## CoCl2·2H2O in Immm
DFT-r2SCAN results
volume: 11.5 Å³ per atom
expt.: CoH4Cl2O2 (C2/m): volume = 12.24 Å³/atom (298 K, diffraction)

## BaTc2Bi2 in I4/mmm
r2SCAN+rVV10 results
volume: 26.6 Å³ per atom

## CaSi2CN2 in Cm
DFT-r2SCAN results
formation enthalpy: -1.00 eV atom⁻¹

## NaMgAlF6 in Cm
DFT-r2SCAN results
compression modulus: 77 GPa

## Hf3Ru5B2 in P4/mbm, spin polarization neglected
DFT-r2SCAN results
volume: 13.9 Å³ per atom

## KBi2O3Cl in P6mm
DFT-HSE06 results
calculated energy band gap: 4.42 eV

## SrZnOSe in P63mc
r2SCAN+rVV10 results
net magnetic moment μ: 0.00 μB/atom

## (010) Ca2TiO4 surface in Pnma
DFT-r2SCAN results
VBM depth below vacuum: 4.69 eV

## Y3Bi5Se12 in R3m
r2SCAN+rVV10 results
volume: 28.8 Å³ per atom

## ordered K0.5Na0.5BH4 in R-3m
derived from r2SCAN and from the RPA on formation and cohesion (on PBE's orbitals) results
formation energy correction (RPA): 0.01 eV atom⁻¹

## Y2CI2 in R-3m
r2SCAN+rVV10 results
ρ: 5.47 g cm⁻³
ΔE vs. competing phases: -7 meV per atom
cohesion energy: 5.07 eV atom⁻¹

## TiCoGa in P-62m
DFT-PBE results
volume: 13.6 Å³ per atom